Simulation summary

| compound | symmetry | system | theory | remark | result | experimental value |
|---|---|---|---|---|---|---|
| MoSeTe | R3m | - | HSE06@PBE | - | calculated band gap 0.93 eV | - |
| GeSi2 | C2/m | neutral Si vacancy (site 4 of 4), 36-atom cell | DFT (PBE) | - | average outward breathing displacement of the defect's nearest neighbours -0.155 angstrom; largest host-atom relaxation distance 0.284 angstrom | - |
| TiSiC2 | P3m1 | (11-20) surface, 6.5 Å film | DFT (PBE) | - | E_vac − E_CBM 3.41 eV | - |
| yuanjiangite (AuSn) | - | (10-10) surface plane, 11.3 Å film | r2SCAN meta-GGA | - | calculated band gap 0.00 eV | bulk AuSn (B8_1, P63/mmc): band gap 0 eV (a metal, no gap) |
| AlGa2In2N8Y3 | C222 | - | DFT (PBEsol) | - | electron effective mass m* 0.19 mₑ | - |
| ZrTaNb4N6 | Cm | - | SCAN | doubtful: it includes the strain energy of another functional's geometry | ΔH_f -1.37 eV per atom | - |
| As4In5P | I-4m2 | - | r2SCAN meta-GGA | doubtful: the gap is so narrow that the bands may be inverted | electron effective mass m* 0.02 mₑ | - |
| Si2ZrTiO8 | Pmm2 | - | MACE-MPA-0 (machine-learned potential) | - | ΔH_f -3.02 eV per atom | - |
| MoSe2 | - | sheet | r2SCAN meta-GGA | - | calculated band gap 1.52 eV | - |
| AuI4Li | P2_1/c | - | r2SCAN+D3(BJ) | - | V/N 33.6 Å3/atom | volume 33.09 Å³/atom (diffraction) |
| Al2NP(11-20) slab | P3m1 | 3.5 Å film | RPBE+D3 | doubtful: it includes the strain energy of another functional's geometry | surface energy 0.55 J/m2 | - |
| Sn3CdZnSe5 | Cm | - | DFT (PBE) | - | ΔH_f -0.42 eV per atom | - |
| L10 FePt(110) slab | P4/mmm | 11.4 Å film | WC | doubtful | spin polarization ratio near the Fermi energy -43.82 % | - |
| Hf4N3(100) slab | I4/mmm | 4.5 Å film | r2SCAN meta-GGA | - | mean nearest-neighbour distance 2.225 angstrom; separation of the film's two opposite outermost atomic planes 2.522 angstrom; separation of the closest pair of atoms 2.183 angstrom | - |
| α-OSn | - | Cu replacing Sn, 1 in 16 | rVV10 | - | energy of substitution 2.00 eV | - |
| β-tin-type InSb(100) slab | - | 5.8 Å film | DFT (PBEsol) | - | D(E) averaged from about 0.2 eV below to about 0.2 eV above E_F 0.377 states/eV per atom | - |
| cubic H2La | - | - | WC | - | V/N 14.6 Å3/atom | volume 15.00 Å³/atom (diffraction) |
| NaLuS2 | R-3m | - | DFT (PBEsol) | - | calculated largest E_g near the Fermi energy 2.196 eV; calculated electronic gap between occupied and empty levels 2.196 eV | - |
| α-Ta2C | P-3m1 | N substituting for C, 1 in 9 | r2SCAN meta-GGA | - | D(E) averaged from about 0.4 eV below to about 0.4 eV above E_F 0.260 states/eV per atom | - |
| Ga2SSe | P3m1 | As replacing Se (site 1 of 2), 1 in 8 | PBE+D3(BJ) | doubtful: the moment doesn't fit the electron count, so bands are partly filled on this k-mesh | calculated largest E_g near the Fermi energy 0.652 eV; calculated electronic gap between occupied and empty levels 0.000 eV | - |
| GaInO2 | P3m1 | atomically thin sheet, 1 layer | DFT-LDA | doubtful: it includes the strain energy of another functional's geometry | ΔH_f -1.48 eV per atom | - |
| α-cristobalite-like CO2(100) slab | - | 9.9 Å film | PBE0@PBE | - | calculated E_g (direct) 7.312 eV | - |
| LiO2Ti | - | (001) thin film, about 8 Å thick, with In for the outermost Ti | DFT (PBEsol) | - | work function 3.67 eV | - |
| Fe2SSe | P2_1/m | atomically thin sheet, 1 layer | r2SCAN+rVV10 | doubtful: it includes the strain energy of another functional's geometry | ΔH_f -0.10 eV per atom | - |